{"formula": "GeP3", "sg": "R-3m", "xc": "DFT (r2SCAN)", "Ge 4s electron count per atom (filled states)": 1.6, "centre of gravity of the occupied Ge 4s states with respect to the Fermi energy [eV]": -8.27, "Ge 4p electron count per atom (filled states)": 2.4, "centre of gravity of the occupied Ge 4p states with respect to the Fermi energy [eV]": -4.62, "P 3p electron count per atom (filled states)": 3.3, "centre of gravity of the occupied P 3p states with respect to the Fermi energy [eV]": -4.64}
{"formula": "CaSn3Cl8", "sg": "R-3m", "xc": "r2SCAN+rVV10", "effective mass of electrons [m_e]": 0.84}
{"formula": "La2RhTe", "sg": "No. 166", "xc": "r2SCAN+rVV10", "average volume per atom [Å³/atom]": 29.9}
{"formula": "AsSeI", "sg": "No. 14", "xc": "r2SCAN+rVV10", "average volume per atom [Å³/atom]": 30.0, "experiment": "volume 30.09 Å³/atom (diffraction)"}
{"formula": "NaAg2IrCl8", "sg": "No. 10", "xc": "DFT (r2SCAN)", "average silver spin moment with its induced spin polarisation included [μ_B]": 0.59, "average iridium spin moment with its induced spin polarisation included [μ_B]": 0.67}
{"formula": "KNd(CO3)2", "sg": "No. 31", "xc": "r2SCAN shifted to the HSE06 gap", "static refractive index n(0)": 1.65, "high-frequency dielectric constant ε_∞": 2.72, "index of refraction at 589 nm": 1.67, "optical birefringence (λ → ∞)": 0.032, "Δn(589 nm)": 0.034, "Abbe number (ν_d)": 59}
{"formula": "MoFe3Ir12", "sg": "No. 123", "xc": "DFT (r2SCAN)", "DOS at the Fermi level (SOC included) [per eV per atom]": 0.80}
{"formula": "Cu2ScO4", "sg": "I41/a", "xc": "DFT (r2SCAN)", "m_n* parallel to the (001) plane [m_e]": 1.6, "m_e*[001] [m_e]": 3.0}